[HSE06] orthorhombic Li2(OH)I [Pnma]: theoretical least direct gap = 5.57 eV
[HSE06] orthorhombic Cs2MgSn [Cmcm]: theoretical least direct gap = 0.29 eV
[PBE] monoclinic TlAlS2 [C2/c]: theoretical least direct gap = 2.57 eV
[r2SCAN] rhombohedral CaHgO2 [R-3m]: theoretical least direct gap = 3.33 eV
[PBE] orthorhombic Ba2YInSe5 [Cmc21]: theoretical least direct gap = 1.18 eV; vs experiment: band gap = 2.31 eV (powder, diffuse reflectance)
[r2SCAN+U] Ni4Mn5O14 [P-1]: theoretical least direct gap = 1.91 eV
[HSE06] rhombohedral ordered LaAs0.25P0.75 [R-3m]: theoretical least direct gap = 0.50 eV
[r2SCANh] orthorhombic BaBiO2I [Cmcm]: theoretical least direct gap = 4.26 eV, density = 6.60 g/cm³